First-principles data

Al2InP3 in Imm2
functional: PBEsol
cell volume per atom: 21.9 Å^3/atom

Rh2Ni3 in Immm
functional: HSE06
remark: doubtful: the cell isn't fully relaxed
DOS near EF (about ±0.2 eV): 0.430 states/eV per atom
electron spin polarization in an energy window around EF: -50.94 %
maximum local spin moment: 1.111 μ_B

CrTa2Ti in P4/mmm
functional: WC
DOS near EF (about ±0.2 eV): 1.526 states/eV per atom
mean Fermi speed: 3.426 10⁵ m/s

Ag3Ti5 in P-4m2
functional: HSE06
net spin moment: 0.79 Bohr magnetons per atom

NiTa in P4/nmm
functional: PET-OMat-S (machine-learned potential)
K0: 204 GPa

CuCNS in P63mc, -1% (10-10) biaxial strain
functional: r2SCAN
lattice parameter c: 10.80 Å
calculated density: 3.000 g/cc
average nearest-neighbor distance: 1.465 Å
shortest Cu–neighbor distance in the first coordination shell: 1.877 Å
longest Cu–neighbour distance in the first coordination sphere: 1.877 Å
εzz (z normal to the (10-10) plane): 1.235 %
observed: unstrained CuCNS (β, 2H, P63mc): a = 3.856, c = 10.97 Å (single crystal, X-ray diffraction); unstrained CuCNS (phase not stated): density 2.846 g/cm³

Mg2Pb2Se3Te in Cm
functional: PET-OMAD-S (machine-learned potential)
softest optical mode frequency at q = 0 (negative if unstable): 48.12 cm⁻¹

ordered Si2.25Ge0.75N4 in P1
functional: PBEsol
highest Γ-point phonon frequency of the simulation cell: 1007 cm⁻¹
E_mix (ref. Si3N4 and Ge3N4, both P31c): 3.401 meV atom⁻¹

Co2LuGe2 in I4/mmm, under uniaxial strain of +3% in the [001] direction, other dimensions fixed
functional: LDA
computed bandgap: 0.00 eV

Ga2Hf5C3 in R-3m
functional: PBEsol
K0: 161 GPa

SnSi4C in Cm
functional: r2SCAN
a-axis length: 6.406 Å
lattice parameter b: 3.723 Å
lattice parameter c: 9.419 Å
calculated density: 3.593 g/cc
average nearest-neighbor distance: 2.188 Å
mean Sn–neighbor distance (4 nearest neighbors): 2.500 Å

ordered HgS0.5Se0.5 in P-4m2
functional: r²SCAN+D3(BJ)
computed bandgap: 0.00 eV

Zn2MgN2 in P-3m1, +2% (0001) biaxial strain
functional: r2SCAN
E_strained − E_unstrained: 7.725 meV atom⁻¹
average in-plane normal stress (+ tensile, − compressive): 5.655 GPa

MgSn2S3 in I4/mmm
functional: LDA
remark: doubtful: the gap is so narrow that the bands may be inverted
electron band mass: 0.26 m_e

Mo2VTa in Cmmm
functional: PBEsol
ν_VRH: 0.335
aggregate compressional wave velocity VP: 5.600 km s⁻¹
transverse sound velocity vt of the polycrystalline aggregate: 2.793 km s⁻¹
Debye temperature derived from elastic moduli: 376.4 K

PdRhTi4 in P4/mmm, -2% (001) biaxial strain
functional: r2SCAN
cell volume per atom: 15.4 Å^3/atom

Ag2B2Te3Se in C2
functional: DD-r²SCANH
computed bandgap: 1.91 eV

1T-VSe2, under uniaxial strain of +2% in the [0001] direction, other dimensions fixed
functional: r²SCAN+D3(BJ)
computed bandgap: 0.00 eV

Ge6S2Se3Te in P2/m
functional: HSE06
computed lowest direct band-gap energy E_dir: 0.158 eV

SnTiBa2O6 in Fm-3m, under 3 GPa pressure
functional: CAM-B3LYP
computed lowest direct band-gap energy E_dir: 8.012 eV

CuC2N3 in Cmcm
functional: vdW-DF3-opt1
remark: doubtful: it relaxed to a cell whose proportions differ from the given one's by over 8%; without LO-TO splitting
highest phonon wavenumber at q = 0 (without LO–TO splitting): 2384 cm⁻¹
observed: highest zone-centre phonon 2294 cm⁻¹ (powder, Raman and infrared spectroscopy)

SiC in I212121
functional: r2SCAN
cell volume per atom: 11.0 Å^3/atom
observed: SiC (R3m): volume 10.34 Å³/atom (diffraction)

ordered CrTe1.5Se0.5 in P21
functional: HSE06
cell volume per atom: 24.3 Å^3/atom

YSi2NbO8 in I-4m2
functional: PBEsol
ΔHf: -2.98 eV/atom

PtCdH6 in R-3
functional: r2SCAN
electron band mass: 0.34 m_e

InAu4Sc in Cmmm
functional: BLYP
cell volume per atom: 20.2 Å^3/atom

HfZrSe4 in C2/m
functional: r²SCAN+rVV10
mean Zr-site bond distance (CN = 6): 2.690 Å

GaKSe3 in Cmc21
functional: r2SCAN
cell volume per atom: 27.5 Å^3/atom

BaNaSF in P4/nmm, +3.6% uniaxial deformation along [001]
functional: r2SCAN
E_strained − E_unstrained: 4.017 meV atom⁻¹
applied uniaxial stress (σ > 0 for tension): 1.649 GPa

Bi2Sb2SSeTe4 in Cm, -1% uniaxial deformation along [001]
functional: DD-r²SCANH
computed bandgap: 0.76 eV

NiCrBaAs2 in I-4m2
functional: optPBE-vdW
cell volume per atom: 21.2 Å^3/atom

HPbSeCl in C2/m, +3% (001) biaxial strain
functional: LDA
E_strained − E_unstrained: 3.700 meV atom⁻¹
average in-plane normal stress (+ tensile, − compressive): 0.848 GPa